Crystal  Symmetry  System  measured  Functional  Result
HfTaC  P3m1  -  -  DFT-PBE  electronic density of states near the Fermi level (within about 0.2 eV) 0.917 states/eV per atom; mean carrier speed at the Fermi energy 3.066 10⁵ m/s
MoAg  Pmma  at the lattice parameters of MoIr  -  revTPSS  electronic density of states near the Fermi level (within about 0.2 eV) 0.671 states/eV per atom; mean carrier speed at the Fermi energy 4.671 10⁵ m/s
C15 YPt₂  -  -  -  DFT-PBEsol  electronic density of states near the Fermi level (within about 0.2 eV) 0.564 states/eV per atom; Drude ħω_p (rms average over x, y and z) 3.711 eV; directionally averaged resistivity–mean free path product 16.95 10⁻¹⁶ Ω m²
elemental thallium  Im3̄m  -  C11 43 GPa (at 523 K, by inelastic neutron scattering), C12 39 GPa (at 523 K, by inelastic neutron scattering); Tl (P63/mmc): shear modulus 2.67 GPa, Young's modulus 7.94 GPa (293 K, annealed)  DFT-PBE  electronic density of states near the Fermi level (within about 0.2 eV) 0.457 states/eV per atom; mean carrier speed at the Fermi energy 12.48 10⁵ m/s; polycrystalline shear modulus in the Voigt-Reuss-Hill approximation 6.11 GPa; Hill-averaged Young's modulus 17.03 GPa; elastic stiffness constant C11 30.60 GPa; elastic stiffness constant C12 24.46 GPa
YC2  P6/mmm  on the lattice of YB2  -  DFT-PBE  electronic density of states near the Fermi level (within about 0.2 eV) 0.451 states/eV per atom
B2 MgY  Pm3̄m  -  -  DFT-PBEsol  electronic density of states near the Fermi level (within about 0.2 eV) 1.262 states/eV per atom; mean carrier speed at the Fermi energy 3.015 10⁵ m/s; Drude ħω_p (rms average over x, y and z) 3.789 eV; directionally averaged resistivity–mean free path product 11.26 10⁻¹⁶ Ω m²
Hf₂TaC₃  P3̄m1  -  -  DFT-PBE  electronic density of states near the Fermi level (within about 0.2 eV) 0.232 states/eV per atom
TiWIrCu  P4mm  -  -  DFT-PBE  electronic density of states near the Fermi level (within about 0.2 eV) 0.725 states/eV per atom; mean carrier speed at the Fermi energy 2.511 10⁵ m/s
Heusler MgNi₂In  -  -  -  DFT-PBEsol  electronic density of states near the Fermi level (within about 0.2 eV) 0.592 states/eV per atom; mean carrier speed at the Fermi energy 5.751 10⁵ m/s; polycrystalline shear modulus in the Voigt-Reuss-Hill approximation 43.41 GPa; Hill-averaged Young's modulus 116.4 GPa; elastic stiffness constant C11 140.7 GPa; elastic stiffness constant C12 112.6 GPa
BaHg  Pm3̄m  -  -  DFT (LDA)  electronic density of states near the Fermi level (within about 0.2 eV) 0.675 states/eV per atom; mean carrier speed at the Fermi energy 6.997 10⁵ m/s
rocksalt yttrium monoselenide  -  biaxial ε∥ = +1%, (001) plane  -  DFT-PBEsol  electronic density of states near the Fermi level (within about 0.2 eV) 0.498 states/eV per atom; mean carrier speed at the Fermi energy 8.329 10⁵ m/s; Drude ħω_p (rms average over x, y and z) 6.423 eV; bare in-plane plasma frequency ωp,ab 6.390 eV; Drude ħω_p (c-axis component) 6.489 eV; directionally averaged resistivity–mean free path product 10.58 10⁻¹⁶ Ω m²
platinum  -  at 5 gigapascals  Pt (Fm-3m) at ambient pressure: plasma energy 5.15 eV (Drude fit by eye to infrared optical constants)  DFT (LDA)  electronic density of states near the Fermi level (within about 0.2 eV) 1.687 states/eV per atom; mean carrier speed at the Fermi energy 4.578 10⁵ m/s; Drude ħω_p (rms average over x, y and z) 9.185 eV; directionally averaged resistivity–mean free path product 3.366 10⁻¹⁶ Ω m²
B2 MgLa  Pm-3m  +2% uniaxial strain along [001]  -  AM05+SOC  electronic density of states near the Fermi level (within about 0.2 eV) 1.004 states/eV per atom; mean carrier speed at the Fermi energy 3.629 10⁵ m/s
damiaoite (PtIn₂)  -  -  -  DFT (r2SCAN)  electronic density of states near the Fermi level (within about 0.2 eV) 0.361 states/eV per atom; mean carrier speed at the Fermi energy 11.93 10⁵ m/s; Drude ħω_p (rms average over x, y and z) 7.941 eV; directionally averaged resistivity–mean free path product 9.579 10⁻¹⁶ Ω m²
Ta₂RuAg  I4/mmm  -  -  DFT-PBEsol  electronic density of states near the Fermi level (within about 0.2 eV) 0.713 states/eV per atom; mean carrier speed at the Fermi energy 4.971 10⁵ m/s; elastic stiffness constant C11 243.2 GPa; elastic stiffness constant C12 256.5 GPa; elastic stiffness constant C13 176.9 GPa; elastic stiffness constant C33 355.3 GPa
Nb₂AlC MAX phase  P6₃/mmc  at the lattice parameters of Nb₂GaC  -  DFT-PBE  electronic density of states near the Fermi level (within about 0.2 eV) 0.399 states/eV per atom